Computed values

revPBE predicts that HfRuPdSi2 (I-4m2) has a density of states N(E) averaged over approximately EF ± 0.2 eV of 0.430 states/eV per atom.

GGA-PBEsol predicts that face-centered cubic Pd (under uniaxial strain of +2.4% in the [001] direction, other dimensions fixed) has an electrical resistivity at 300 K of 9 micro-ohm cm. When unstrained Pd (Fm-3m) is measured, the resistivity is 10.54 μΩ cm (polycrystal, 293 K, handbook value).

GGA-PBEsol predicts that LaIn3 (Pm-3m) has a νH of 0.263, a longitudinal sound speed in the polycrystalline material of 3.658 km/s, an aggregate shear-wave velocity VS of 2.075 km/s and a Debye temperature from elastic constants of 231.8 K. Experimentally, it has a Debye temperature of 168.5 K (calorimetric, from lattice specific heat above 20 K).

Vashishta (force field) predicts that zincblende InP (-0.75% (001) biaxial strain) has a volume per atom of 25 A^3/atom. Experimentally, unstrained InP (F-43m) has a volume of 25.41 Å³/atom (diffraction).

GGA-PBEsol gives LaBi2O4Cl (P4/mmm) (in the unit cell of YBi2O4Cl) a mean nearest-neighbour distance of 2.375 Å and a mean bond length between the La site and its 8 nearest neighbours of 2.444 Å.

GGA-PBEsol gives Al4As3P (P-43m) a volume per atom of 22 A^3/atom.

LDA gives PtAg2 (P-3m1) a density of states N(E) averaged over approximately EF ± 0.2 eV of 0.349 states/eV per atom and a mean magnitude of the group velocity on the Fermi surface of 9.015 10⁵ m/s.

r²SCAN gives LiAg2Ge (Fm-3m) a calculated energy band gap of 0.0 eV.